DFT (LDA) gives CHf3N2Zr (R3m) (+1.5% uniaxial strain along [11-20]) a density of states within about 0.2 eV of the Fermi energy of 0.457 states/eV per atom.
r2SCANh gives AlAs5BGa3 (R3m) an atomic volume of 20.9 Å³/atom.
HISS gives γ-tungsten(VI) oxide (+1.5% shear strain between [010] and [001]) a direction-averaged hole mass m_h (harmonic mean) of 1.494 m0.
DFT-HSE06 gives Ti3AlC2 (P63/mmc) (-1% biaxial strain in the (11-20) plane) an atomic volume of 12.3 Å³/atom.
WC predicts that MgN4Sc2Sn (Pmm2) has an electron band mass of 0.16 m0.
PET-OMat-S+D3(BJ) (machine-learned potential) predicts that BiSbSc2Te6 (Cm) (remark: without LO-TO splitting) has a maximum zone-center phonon frequency (no LO-TO splitting) of 234 cm-1.
DFT-r2SCAN predicts that ScHfIrCo (F-43m) (+1% biaxial strain in the (110) plane) has a computed VBM–CBM gap of 0.00 eV.
DFT-PBEsol gives HfMnRhRu (P-42m) a crystal density of 12.14 g/cm3, a mean NN distance of 2.672 Å, an a of 6.255 Å, a cell length c of 6.118 Å and an average nearest-neighbor distance at the 14-coordinate Ru site of 2.867 Å.
MS0 gives La3MgS (Pmmm) an atomic volume of 33.0 Å³/atom.
DFT (LDA) predicts that SrAg3 (R-3m) has a density of states within about 0.2 eV of the Fermi energy of 0.345 states/eV per atom and an average v_F of 8.696 10⁵ m/s.
DFT-HSE06 predicts that Ag2SeSiTe2 (Cmc2_1) (+1.6% biaxial strain in the (100) plane, other dimensions held) has a computed VBM–CBM gap of 0.94 eV.
HSE06+D3 gives pentacene (C22H14) (P-1) (at 2 GPa) an atomic volume of 8.3 Å³/atom. Experimentally, C22H14 (P-1) at ambient pressure has a volume of 9.94 Å³/atom (200 K, diffraction).
optB86b-vdW predicts that InScAl2N4 (I-4m2) has a computed lowest direct bandgap of 2.125 eV.
PET-OMAD-S+D3(BJ) (machine-learned potential) predicts that Hg5MgSeTe5 (P3m1) (-2.25% uniaxial strain along [1-100]) has a total energy per atom referenced to zero strain of 1.446 meV per atom and a longitudinal stress in uniaxial tension (+) or compression (−) of -0.649 GPa.
v2-sregTM predicts that titanite-type CaSi2O5 (C2/c) (remark: doubtful) has a direction-averaged hole mass m_h (harmonic mean) of 2.450 m0.
MACE-MPA-0 (machine-learned potential) gives Nb7Ru (Im-3m) (+3% uniaxial strain along [001]) a total energy per atom referenced to zero strain of 12.30 meV per atom and a longitudinal stress in uniaxial tension (+) or compression (−) of 7.416 GPa.